Simulation summary

* MnS [#166], +0.8% biaxial strain parallel to (0001): SevenNet-0 (machine-learned potential) volume 17.0 Å³ per atom [expt.: unstrained MnS (F-43m): volume 21.95 Å³/atom (diffraction)]
* Cd2ZnTe3 [#156], -1.2% biaxial strain parallel to (0001): DFT-PBE volume 33.4 Å³ per atom
* CdV2O6 [Fm-3m], at 15 GPa: DFT (LDA) volume 10.4 Å³ per atom [expt.: CdV2O6 (C2/m) at ambient pressure: volume 12.01 Å³/atom (diffraction)]
* Mg5ZnO6 [#157], +2% biaxial strain parallel to (10-10): DFT-PBEsol volume 12.1 Å³ per atom
* MoPb2 [P6422]: MACE-MPA-0 (machine-learned potential) volume 22.6 Å³ per atom
* Cs2TeCl6 [#225], external pressure of 1 GPa: PET-OMAD-S (machine-learned potential) volume 29.3 Å³ per atom [expt.: Cs2TeCl6 (Fm-3m) at ambient pressure: volume 31.65 Å³/atom (diffraction)]
* 3C-SiC [F-43m]: DFT-r2SCAN volume 10.4 Å³ per atom [expt.: volume 10.35 Å³/atom (diffraction)]
* ordered In0.5Ga0.5P0.5As0.5 [#8], -2.25% biaxial strain parallel to (001): DFT-PBE volume 24.3 Å³ per atom
* Mg4ReGa [F-43m]: DFT-PBE volume 18.8 Å³ per atom
* RuCoSi2 [#123]: TPSS volume 11.5 Å³ per atom
* BaAu2 [P6/mmm]: DFT-PBE volume 29.1 Å³ per atom [expt.: volume 27.44 Å³/atom (diffraction)]
* AlIn3NSb3 [#160], +2.4% biaxial strain parallel to (0001): DFT-PBEsol volume 27.8 Å³ per atom